Calculated properties

We ran r2SCAN+U on Mo6Al4O15 (P1) and found that its magnetic moment is 0.00 μ_B/atom. When Ir2RuO7 (P42/mnm) is calculated with r2SCAN+rVV10 (remark: the magnetic order is undecided), the magnetic moment is 0.07 μ_B/atom. When Mo2C (I41/amd) is calculated with r2SCAN, the average volume per atom is 12.3 Å³/atom. When Zn4SnO5 (Pca21) is calculated with r2SCAN+rVV10, the magnetic moment is 0.00 μ_B/atom. We ran PBEsol on Sc5Pd2Sb (I4/mcm) and found that its B_0 is 88 GPa. When SnGe3Te4 (R3m) is calculated with r2SCAN+rVV10, the shear modulus of elasticity is 24 GPa and the elastic modulus (E) is 59 GPa. Measurements on SnGe3Te4 (alloy, R3m) find a shear modulus of 16.5 GPa (resonant ultrasound spectroscopy at room temperature) and a Young's modulus of 42.9 GPa (resonant ultrasound spectroscopy at room temperature). When the (010) surface of Ti2O3 (Fddd) is calculated with r2SCAN, the E_surf is 0.96 J/m2. We ran PBEsol on Fe2ScGeC (Cmcm) and found that its shear modulus of elasticity is 61 GPa and its elastic modulus (E) is 165 GPa. When the (110) face of Cu2Sb-type AlMnGe (P4/nmm) is calculated with PBEsol, the E_surf is 1.65 J/m2. We ran r2SCAN on Zr2SbAsTe2 (Pmmn) and found that its B_0 is 84 GPa. We ran r2SCAN on ClO2F (P212121) and found that its crystallographic density D_x is 2.20 g cm⁻³, its ΔE vs. competing phases is -1 meV atom⁻¹ and its E_coh is 2.22 eV atom⁻¹. When Cu5O4F (P21/m) is calculated with r2SCAN+rVV10, the magnetic moment is 0.00 μ_B/atom. When GaAg3I4 (P1) is calculated with r2SCAN+rVV10, the ΔE_f is -0.32 eV atom⁻¹. When Mo2BaO6 (Pnma) is calculated with r2SCAN, the magnetic moment is 0.00 μ_B/atom. We ran PET-MAD, harmonic, on a structure that the potential relaxed and DFT didn't on TiAlNS2 (P-3m1) and found that its lowest zone-center optical phonon frequency (MLIP, imaginary shown as negative) is 4 cm⁻¹, its highest Γ-point phonon frequency without LO-TO splitting (machine-learning potential) is 803 cm⁻¹, its MLIP-predicted frequency of the softest cell-doubling mode (negative for an unstable mode) is 2 cm⁻¹, its most negative phonon frequency (MLIP, 0 if no imaginary modes) is 0 cm⁻¹, its phonon ω_max (MLIP) is 803 cm⁻¹ and its mean phonon frequency ⟨ω⟩ (MLIP) is 337 cm⁻¹. When Al2GeSb2 (P4/nmm) is calculated with r2SCAN+rVV10, the ΔE_f is 0.07 eV atom⁻¹.